Within PBEsol+SOC, diamond cubic Si (space group Fd-3m) is found to have an atomic volume of 20.1 A^3/atom. Measurements on it find a volume of 20.02 Å³/atom (diffraction).